First-principles data

r2SCAN+SOC gives ZrZn (space group Pm-3m) a DOS within ~0.2 eV of E<sub>F</sub> of 0.233 states/eV per atom. PBEsol predicts that TaN<sub>2</sub>F<sub>4</sub> (space group P-1, No. 2) (remark: doubtful: the cell's symmetry or starting geometry may have kept it from a lower structure) has a DOS within ~0.2 eV of E<sub>F</sub> of 0.680 states/eV per atom. PBEsol gives LiAuTe (space group F-43m) a DOS within ~0.2 eV of E<sub>F</sub> of 0.059 states/eV per atom, an arithmetic mean of the Voigt and Reuss shear moduli of 19.56 GPa, an E<sub>Hill</sub> of 53.17 GPa, a c<sub>11</sub> of 77.57 GPa, a c<sub>12</sub> of 55.35 GPa and a c<sub>44</sub> of 28.57 GPa. r2SCAN+rVV10 predicts that CaF2-type NiSi<sub>2</sub> (+1% (001) biaxial strain) has a DOS within ~0.2 eV of E<sub>F</sub> of 0.273 states/eV per atom, an average electron speed at the Fermi level of 6.592 10⁵ m/s, an intraband plasma frequency ω<sub>p</sub> (isotropic average) of 5.320 eV, a basal-plane Drude plasma energy ħω_p of 5.370 eV, an intraband plasma energy for polarisation parallel to the c axis of 5.220 eV and an orientation-averaged ρλ product of 14.01 10⁻¹⁶ Ω m². In experiments on unstrained NiSi2 (Fm-3m), the plasma energy is 4.6 eV. BEEF-vdW predicts that Y<sub>2</sub>PtCu (space group Amm2, No. 38) has a DOS within ~0.2 eV of E<sub>F</sub> of 0.666 states/eV per atom and an average electron speed at the Fermi level of 4.030 10⁵ m/s. PBEsol predicts that TaSiAs (space group P4/nmm, No. 129) has a DOS within ~0.2 eV of E<sub>F</sub> of 0.236 states/eV per atom, an arithmetic mean of the Voigt and Reuss shear moduli of 110.3 GPa, an E<sub>Hill</sub> of 273.4 GPa, a c<sub>11</sub> of 296.2 GPa, a c<sub>12</sub> of 119.2 GPa and a c<sub>13</sub> of 96.54 GPa. r2SCAN predicts that V<sub>4</sub>MoAl (space group P4/mmm, No. 123) has a DOS within ~0.2 eV of E<sub>F</sub> of 0.785 states/eV per atom, an intraband plasma frequency ω<sub>p</sub> (isotropic average) of 3.783 eV, a basal-plane Drude plasma energy ħω_p of 4.056 eV, an intraband plasma energy for polarisation parallel to the c axis of 3.165 eV, an orientation-averaged ρλ product of 12.33 10⁻¹⁶ Ω m² and a ρλ perpendicular to the c-axis of 11.02 10⁻¹⁶ Ω m². r2SCAN-L predicts that TiMo<sub>4</sub> (space group R-3m, No. 166) has a DOS within ~0.2 eV of E<sub>F</sub> of 0.539 states/eV per atom. rSCAN predicts that ZrPtPdZn (space group F-43m, No. 216) has a DOS within ~0.2 eV of E<sub>F</sub> of 0.560 states/eV per atom and an average electron speed at the Fermi level of 5.355 10⁵ m/s. r2SCAN+SOC predicts that SrMg<sub>2</sub>PtIn (space group I4mm, No. 107) has a DOS within ~0.2 eV of E<sub>F</sub> of 0.501 states/eV per atom. PBEsol gives ScMnAsO (space group P4/nmm, No. 129) a DOS within ~0.2 eV of E<sub>F</sub> of 0.337 states/eV per atom, a spin polarisation in the vicinity of the Fermi level of -31.28 % and a maximum atom-resolved spin moment of 1.674 μ_B. BEEF-vdW gives YAuGa (space group P63/mmc) a DOS within ~0.2 eV of E<sub>F</sub> of 0.523 states/eV per atom.